{"formula": "tetragonal MgZrCu2", "sg": "P4/mmm, no. 123", "case": "NM calculation", "xc": "DFT-r2SCAN", "compression modulus [GPa]": 102}
{"formula": "hexagonal NaPd", "sg": "P63/mmc, no. 194", "xc": "DFT-r2SCAN", "compression modulus [GPa]": 53}
{"formula": "tetragonal Sr3Al2O5Cl2", "sg": "I4/mmm, no. 139", "case": "NM calculation", "xc": "DFT-r2SCAN", "compression modulus [GPa]": 61}
{"formula": "hexagonal MnFe3", "sg": "P63/mmc, no. 194", "xc": "DFT-PBE", "compression modulus [GPa]": 180}
{"formula": "rhombohedral BeBON", "sg": "R3m, no. 160", "xc": "DFT-PBE", "compression modulus [GPa]": 280}
{"formula": "hexagonal GdPtCd", "sg": "P-62m, no. 189", "xc": "DFT-r2SCAN", "compression modulus [GPa]": 102}
{"formula": "MgAu2In", "sg": "Fm-3m", "xc": "DFT-r2SCAN", "compression modulus [GPa]": 98}
{"formula": "tetragonal Os4PbB4", "sg": "P42/n, no. 86", "xc": "DFT-PBE", "compression modulus [GPa]": 240}
{"formula": "monoclinic Tl2Hg3Se4", "sg": "P2/c, no. 13", "xc": "r2SCAN+rVV10", "compression modulus [GPa]": 33}
{"formula": "orthorhombic CsLiNpSe2S", "sg": "Cmcm, no. 63", "xc": "DFT-r2SCAN", "compression modulus [GPa]": 28}
{"formula": "orthorhombic NaAl2F7", "sg": "Cmcm, no. 63", "xc": "DFT-r2SCAN", "compression modulus [GPa]": 94}
{"formula": "rhombohedral MgPtF6", "sg": "R-3, no. 148", "xc": "DFT-r2SCAN", "compression modulus [GPa]": 37}
{"formula": "monoclinic Rb2KYF6", "sg": "P21/c, no. 14", "xc": "DFT-r2SCAN", "compression modulus [GPa]": 34}
{"formula": "orthorhombic DyRuB2", "sg": "Pnma, no. 62", "xc": "DFT-PBE", "compression modulus [GPa]": 186}
{"formula": "hexagonal Ta2V3B4P3", "sg": "P-6m2, no. 187", "xc": "DFT-r2SCAN", "compression modulus [GPa]": 241}
{"formula": "α-LiNH2", "sg": "I-4", "xc": "DFT-PBE", "compression modulus [GPa]": 24}
{"formula": "tetragonal YNi2Ga2", "sg": "I4/mmm, no. 139", "xc": "DFT-r2SCAN", "compression modulus [GPa]": 115}
{"formula": "hexagonal TeO3", "sg": "P6322, no. 182", "case": "NM calculation", "xc": "DFT-r2SCAN", "compression modulus [GPa]": 161}
{"formula": "orthorhombic ScNi4Be", "sg": "Cmmm, no. 65", "xc": "DFT-r2SCAN", "compression modulus [GPa]": 170}
{"formula": "rhombohedral NiCoPt2O6", "sg": "R3, no. 146", "xc": "r2SCAN+U", "compression modulus [GPa]": 197}
{"formula": "tetragonal BaZnAsF", "sg": "P4/nmm, no. 129", "xc": "r2SCAN+rVV10", "compression modulus [GPa]": 58, "lab value": "bulk modulus 56 GPa (powder, synchrotron XRD in a diamond anvil cell to 17.5 GPa)"}
{"formula": "tetragonal Ca2LaAl4B12", "sg": "P4/mmm, no. 123", "xc": "DFT-PBE", "compression modulus [GPa]": 113}
{"formula": "Rh8Hg3Zn3Sn2", "sg": "Pm-3m", "xc": "DFT-r2SCAN", "compression modulus [GPa]": 181}
{"formula": "orthorhombic ordered Sr0.5Ca0.5CO3", "sg": "Pmc21, no. 26", "xc": "DFT-r2SCAN", "compression modulus [GPa]": 77}